CCd2PY (space group P4mm, No. 99) by GGA-PBEsol => density of states within about 0.2 eV of the Fermi energy 0.163 states/eV per atom
AsNb3P2 (space group Cm, No. 8) by PET-MAD-S 1.6 (machine-learned potential) => lowest zone-centre optic mode frequency (negative when imaginary) 117.8 1/cm
GaInSe2 (space group R3m, No. 160) by HSE06@PBE => theoretical bandgap energy 0.78 eV
Ge3Ni4Si (space group Pm, No. 6) by GGA-PBEsol => a 5.282 Å, cell length b 3.409 Å, lattice parameter c 5.694 Å, density 7.787 g/cm³, mean nearest-neighbour distance 2.310 Å, β (conventional cell) 90.03 degrees
GeSiS2Se2 (space group C2), +1% uniaxial strain along [001], other dimensions held by mBJ (remark: doubtful) => hole effective mass (harmonic mean over directions) 1.325 m₀
sodium tellurate (space group Fddd, No. 70) by r²SCAN => theoretical bandgap energy 2.85 eV
Ni3O4Zn (space group R-3m, No. 166), +2% biaxial strain in the (0001) plane, other dimensions held by vdW-DF => theoretical bandgap energy 1.05 eV
TbYAl4 (space group P6/mmm), -2.4% biaxial strain in the (11-20) plane by GGA-PBEsol => net spin moment 1.00 μB per atom
Ni2NH (space group P-4m2) by GGA-PBEsol => average vF 1.794 10⁵ m/s
HgMg2SeTe2 (space group Imm2) by GGA-PBEsol => average volume per atom 31.5 Å^3/atom
zinc-blende boron phosphide by SevenNet-0 (machine-learned potential) => bulk modulus 185 GPa [measured: bulk modulus = 173 GPa (zinc blende, elastic measurements)]
WMoS4 (space group P-6m2), +3% uniaxial strain along [11-20] by GFN1-xTB (tight binding) (remark: doubtful: it relaxed to a cell whose proportions differ from the given one's by over 8%) => average volume per atom 17.6 Å^3/atom
BiCd2Cl (space group R-3m, No. 166) by PET-OMat-S (machine-learned potential) (remark: without LO-TO splitting) => maximum zone-center phonon frequency (no LO-TO splitting) 92 1/cm
RuPd2NiGe4 (space group Pm) by r²SCAN+rVV10 => density of states within about 0.2 eV of the Fermi energy 0.266 states/eV per atom
Al3AsP2 (space group P3m1, No. 156), +6.75% shear strain between [1-100] and [11-20] by DFT-LDA => theoretical minimum vertical band gap 2.027 eV
Mo3W (space group Cmmm, No. 65), -3% uniaxial strain along [010] by GGA-PBEsol => maximum first-shell W–neighbour separation r_max 2.752 Å, average strain perpendicular to the loading direction 1.004 %
antimony telluride, 2D sheet by HSE => ionization potential (IP) 5.27 eV
BaPb3Al2Nb2O12 (space group I4mm) by GGA-PBEsol => formation energy per atom -2.41 eV/atom
Cd2HgMgSe4 (space group Pmm2, No. 25) by GGA-PBEsol (remark: doubtful: it includes the strain energy of another functional's geometry) => formation energy per atom -0.63 eV/atom
S3TeW2 (space group P3m1, No. 156) by GGA-PBE (remark: doubtful: it includes the strain energy of another functional's geometry) => formation energy per atom -0.59 eV/atom
AlGaIn2S6 (space group R3, No. 146) by GGA-PBE => hole effective mass (harmonic mean over directions) 0.693 m₀
In2BPSb2 (space group C2/m) by GGA-PBE => mean B-site bond distance (CN = 2) 1.759 Å
Al8CoIr2Ni (space group C222, No. 21) by GGA-PBE => average volume per atom 15.3 Å^3/atom
Be3CdO4 (space group Pm, No. 6), on the lattice of Be3ZnO4 by HSE06@PBE => theoretical bandgap energy 4.27 eV
B4Fe3Ni (space group Cm, No. 8), -1% uniaxial strain along [100] by MACE-MPA-0 (machine-learned potential) => average volume per atom 7.8 Å^3/atom
BiSe4V (space group P-6m2, No. 187) by PBE+D3(BJ) => a 3.503 Å, lattice parameter c 12.96 Å, density 6.942 g/cm³, mean nearest-neighbour distance 2.713 Å, minimum first-shell distance around Bi 2.883 Å, maximum first-shell Bi–neighbour separation r_max 2.883 Å
BaO2Sn (space group P4mm, No. 99) by SCAN => theoretical minimum vertical band gap 1.429 eV
Hf2O8TiZr (space group Pmm2, No. 25) by SCAN (remark: doubtful: it includes the strain energy of another functional's geometry) => formation energy per atom -3.69 eV/atom
Li2MoO6Sn (space group R3, No. 146) by GGA-PBE => lowest zone-centre optic mode frequency (negative when imaginary) 149.7 1/cm, average ε∞ 5.830, static refractive index n(0) averaged over directions 2.414, birefringence (ne − no) 0.068
NaOs2O6 (space group Fd-3m) by GGA-PBEsol => theoretical bandgap energy 0.00 eV
AlB2N3 (space group P3m1, No. 156) by PBE+D3(BJ) => a 2.692 Å, lattice parameter c 19.53 Å, density 2.456 g/cm³, mean nearest-neighbour distance 1.593 Å
O5STi (space group Pnma, No. 62), +3% shear strain between [100] and [001] by DFT-LDA (remark: doubtful) => average electron effective mass 1.03 m₀